| crystal | symmetry | case | observed | theory | remark | result |
|---|---|---|---|---|---|---|
| nickel arsenide | - | slab cut parallel to the (10-10) plane, t ≈ 9 Å, outermost As atoms replaced with Bi | - | GGA-PBEsol | - | work function 4.13 eV |
| Mo2S3Se | P3m1 | neutral S vacancy (site 3 of 3), 24-atom cell, from the pure elements | - | SevenNet-l3i5+D3(BJ) (machine-learned potential) | - | formation energy 3.13 eV |
| (110) chalcopyrite silver thiogallate surface | I-42d, #122 | 5.9 Å slab | - | HSE06@PBE | - | ionization potential 6.78 eV |
| Ge3C5 | P-43m, #215 | silicon dopant on a germanium site (SiGe), 1 in every 24 substituted | - | LDA | doubtful: it includes the strain energy of another functional's geometry | substitution energy -1.36 eV |
| (11-20) bismuth antimonide surface | R3m, #160 | 11.0 Å slab | - | HSE06 | doubtful: the step to a band edge, which was taken from another method's bands, may not hold here | electron affinity 4.19 eV |
| Nb2S3Te | Pmn21, #31 | neutral hydrogen interstitial defect (H_i), 24 atoms/cell | - | PBE+D3(BJ) | - | density of states within about 0.4 eV of the Fermi level 0.585 states/eV per atom |
| (100) lanthanum copper oxysulfide surface | P4/nmm, #129 | 6.0 Å slab | bulk LaCuOS (tetragonal, P4/nmm): band gap = 3.14 eV (direct) | PBEsol+U+D3 | - | calculated band gap 1.27 eV |
| (100) PdCoSi2 surface | P21, #4 | 4.6 Å slab | - | GGA-PBE | - | density of states within about 0.2 eV of the Fermi level 0.534 states/eV per atom |
| AlInGa2Sb2As2 | Pm | - | - | r²SCAN | - | energy of mixing from AlInGa2Sb4 and AlInGa2As4 in the Pm structure 28.79 meV/atom |
| AlBNAs | R3m | (11-20) surface, 9.8 Å film | - | GGA-PBEsol | - | calculated smallest direct gap 0.885 eV |
| Bi2Sb2SeTe5 | Cm, #8 | neutral missing bismuth atom (VBi) (site 1 of 2), relative to the pure elements, supercell of 30 atoms | - | PET-OMat-S+D3(BJ) (machine-learned potential) | - | formation energy 2.00 eV |
| (100) Sn2PbBaO6 surface | I-42m, #121 | 8.8 Å slab | - | GGA-PBEsol | - | electron affinity 4.82 eV |
| nevskite (bismuth monoselenide) | P-3m1, #164 | neutral missing bismuth atom (VBi) (site 3 of 3), in the selenium-rich limit, using a cell of 36 atoms | - | r²SCAN | doubtful: it includes the strain energy of another functional's geometry | formation energy 1.57 eV |
| (10-10) Hf2CO surface | R-3m, #166 | 5.6 Å slab | - | GGA-PBEsol | - | work function 4.07 eV |
| (001) Co2FeSe4 surface | C2/m, #12 | 10.7 Å slab | - | PET-OMat-S (machine-learned potential) | - | surface energy 0.84 J/m² |
| nickel diantimonide | Pnnm, #58 | - | volume = 19.00 Å³/atom (diffraction) | MACE-MPA-0 (machine-learned potential) | - | volume 21.6 Å³ per atom |
| Ga2In2Te2SeS | - | 2D sheet | - | PET-OMAD-S (machine-learned potential) | - | formation energy -0.39 eV per atom |
| AlIn2N3 | P3m1, #156 | neutral missing indium atom (VIn) (site 2 of 2), relative to the pure elements, supercell of 24 atoms | - | GGA-PBE | doubtful: it includes the strain energy of another functional's geometry | formation energy 5.50 eV |
| 3R-tantalum disulfide | - | 2D sheet, 2-layer slab | - | rev-vdW-DF2 | - | density of states within about 0.2 eV of the Fermi level 0.784 states/eV per atom |
| (11-20) Al2In3As5 surface | R3m, #160 | 4.2 Å slab | - | r²SCAN | - | mean distance to the nearest neighbour 2.491 Å; distance between the film's outermost nuclei 2.831 Å; shortest distance between two atoms 2.384 Å |
| GaAlP2 | P3m1 | (11-20) surface, 7.7 Å film | - | GGA-PBEsol | - | surface energy 0.83 J/m² |
| (110) zinc-blende SiGe surface | - | H-terminated 7.8 Å slab | - | PBE0@PBE | - | ionization potential 5.22 eV |
| Eu3BaO4 | Pm-3m, #221 | - | - | MACE-MPA-0 (machine-learned potential) | - | transverse speed of sound in a polycrystal 2.615 km/s; elastic Debye temperature 328.4 K |
| SnGe2Si5 | Pm | - | - | GGA-PBE | - | shear modulus (Hill average) 51.56 GPa; Young's modulus (Hill average) 124.9 GPa; energy of mixing from Sn3Si5 and Ge3Si5 in the Pm structure 15.37 meV/atom |